1. rutile TiO2 (P42/mnm), +3.6% shear strain between [110] and [001]: PBEsol average distance from each atom to its closest neighbor 1.939 Å, d_min(Ti–first shell) 1.931 Å, first-shell Ti bond distance (max.) 1.980 Å
2. K2TaVO6 (Amm2): PBEsol a-axis length 7.593 Å, b-axis lattice constant 5.653 Å, unit cell dimension c 5.726 Å, calculated density 5.487 g/cm³, average distance from each atom to its closest neighbor 1.996 Å, d_min(K–first shell) 2.704 Å
3. cubic Mn3RhN (Pm-3m), at a pressure of 3 GPa: r2SCAN lowest zone-center optical phonon frequency (negative if imaginary) -171.4 1/cm
4. orthorhombic Ga3PAsSb (Imm2), +2.4% strain along [001], no Poisson relaxation: PBE+D3 (remark: doubtful: the gap is so narrow that the bands may be inverted) average electron effective mass 0.03 m_0
5. hexagonal W3ZrS8 (P-6m2): PBE+D3(BJ) formation energy -1.01 eV/atom
6. rocksalt zirconium nitride: PBE mean atomic volume 12.1 Å³ per atom [experimental value: volume = 11.99 Å³/atom (diffraction)]
7. tetragonal CdHgSTe (P4/mmm): PBEsol formation energy -0.17 eV/atom
8. ZrNiH2 (Cmmm): PET-OMat-S (machine-learned potential) compression modulus 143 GPa
9. tetragonal Sc3Ni5B2 (P4/mbm): PBE net magnetization 0.00 μ_B/atom
10. MnP-type FeP (Pnma), +3% biaxial strain in the (010) plane: WC largest atomic spin magnetic moment 0.590 Bohr magnetons [experimental value: unstrained FeP (MnP-type orthorhombic, helimagnetic, Pnma): ordered moment = 0.46 μB (for Fe, neutron diffraction)]
11. orthorhombic Cd2ZnO3 (Imm2): r2SCAN (remark: doubtful: the gap is so narrow that the bands may be inverted) average electron effective mass 0.06 m_0
12. rhombohedral WMo (R-3m): PET-OMat-S (machine-learned potential) mean atomic volume 16.0 Å³ per atom
13. trigonal AgNiSn2 (P-3m1): PBE+rVV10L (remark: doubtful: it includes the strain energy of another functional's geometry) formation energy -0.14 eV/atom
14. rutile-type tungsten dioxide: r2SCAN mean atomic volume 11.0 Å³ per atom [experimental value: WO2 (P21/c): volume = 11.09 Å³/atom (diffraction)]
15. Mg4SnGe (P4/mmm): SevenNet-l3i5 (machine-learned potential) compression modulus 46 GPa
16. Hf2Ta3C5 (R-3m): LDA calculated energy band gap 0.00 eV